Computed values

compound, symmetry, system, theory, remark, result, experiment
hafnium zirconium titanium nitride (HfZr3TiN5), "I4mm, no. 107", "N-site O (next to 4 Hf and 2 Zr), 1 in 25", r2SCAN, -, substitutional energy -1.14 eV, -
LaRuIn5, P4/mmm, "neutral Ru interstitial, 28-atom cell", HISS, -, density of states within about 0.4 eV of the Fermi energy 0.332 states/eV per atom, -
RhPt5Pd4 intermetallic, "P4/mmm, no. 123", "(110) slab, 5.8 Å film", r2SCAN, -, surface energy per unit area 2.00 J m-2, -
Cr2Rh, Fd-3m, -, r2SCAN-L, -, density of states within about 0.4 eV of the Fermi energy 0.884 states/eV per atom, -
Sn6AsTe3S2, C2/m, "Bi substituting for Sn (site 1 of 2), 1 in 18", TM, -, density of states within about 0.4 eV of the Fermi energy 0.268 states/eV per atom, -
CaZnGa3, I-4m2, -, PBEsol, -, lowest Γ-point phonon frequency excluding acoustic modes (imaginary reported as negative) 60.88 cm^-1, -
Ga2TeSe, "P63mc, no. 186", "freestanding sheet, 1 layer", r2SCAN+D3(BJ), -, calculated direct band gap 1.726 eV, "GaTe0.5Se0.5 (alloy, monoclinic, C2/m): band gap 1.8 eV (nanostructure, photoluminescence)"
Sr2Ca2Mg, I4/mmm, "(100) surface, 8.3 Å film", r2SCAN, -, WF 2.69 eV, -
Ti2TaAl9 intermetallic, "P-1, no. 2", "Al-site Si (site 3 of 4), 1 in 18", r2SCAN, -, density of states within about 0.4 eV of the Fermi energy 0.291 states/eV per atom, -
iridium aluminum oxide (IrAlO4), "Cmmm, no. 65", "(100) slab, 12.4 Å film", HSE06, doubtful: it includes the strain energy of another functional's geometry, surface energy per unit area 2.43 J m-2, -
WPd4, I4/m, "(001) surface, 3.8 Å film", r2SCAN+SOC, -, WF 5.01 eV, -
BaCuCrTeS2, "P21/m, no. 11", -, r2SCAN, -, cell volume per atom 23.6 A^3/atom, -
Sb2S2Se, "C2/m, no. 12", "neutral Sb monovacancy (3-fold site), 30-atom cell", rVV10, -, calculated largest E_g near the Fermi energy 0.842 eV; calculated E_LUMO − E_HOMO 0.000 eV, "Sb2S2Se (alloy, Pnma): band gap 1.42 eV (film, optical transmission)"
LaIr2Al2 intermetallic, "P4/nmm, no. 129", -, MS-B86bl, doubtful: it includes the strain energy of another functional's geometry, formation energy per atom -0.85 eV per atom, -
PtSbSe, Pmn21, "(100) surface, 10.2 Å film", r2SCAN, -, ⟨d_NN⟩ 2.525 Å; film thickness t from the outermost nuclear positions 8.146 Å; shortest nearest-neighbor distance 2.454 Å, -
Cs2RbScF6, Fm-3m, "(110) surface, 6.6 Å film", PBEsol, -, CBM depth below vacuum 1.39 eV, -
Cd3HgSeTe3, "Cm, no. 8", -, r2SCAN, -, calculated direct band gap 0.410 eV, -
Ti2Ta2Zn intermetallic, "Fmmm, no. 69", "(100) slab, 3.5 Å film", LDA, -, WF 3.79 eV, -
LuS2, C2/m, -, HSE06, -, harmonic average of the effective mass of holes over crystal directions 0.797 m_e; arithmetic mean of the Voigt and Reuss shear moduli 36.65 GPa; modulus of elasticity (Hill average) 95.15 GPa; ν_VRH 0.298; longitudinal wave velocity of the polycrystalline aggregate 4.579 km/s; S-wave velocity of the polycrystalline material 2.456 km/s, -
Rh3NiAl6 intermetallic, "P3m1, no. 156", -, r2SCAN, -, formation energy per atom -0.82 eV per atom, -
lutetium bismuth oxide (LuBiO3), "Cc, no. 9", "Bi-site Sb (3-fold site), 1 in 8", DD-RSH-CAM, -, calculated largest E_g near the Fermi energy 4.608 eV; calculated E_LUMO − E_HOMO 4.608 eV, -
MgZr2Ti intermetallic, "P4/mmm, no. 123", -, SOGGA, doubtful: it includes the strain energy of another functional's geometry, formation energy per atom 0.01 eV per atom, -
Ti5Co3Al2 intermetallic, "P4/mmm, no. 123", -, r2SCAN, doubtful: it relaxed to a cell whose proportions differ from the given one's by over 8%, density of states within about 0.2 eV of the Fermi energy 0.681 states/eV per atom; near-E_F spin polarization 38.91 %; maximum site-projected spin moment 1.468 μ_B, -
magnesium lanthanum iridium oxide (MgLa2IrO6), -, "thin (010)-oriented layer, about 8 Å thick, with Se for the outermost O", optB88-vdW, -, magnetization M 0.03 Bohr magnetons per atom, -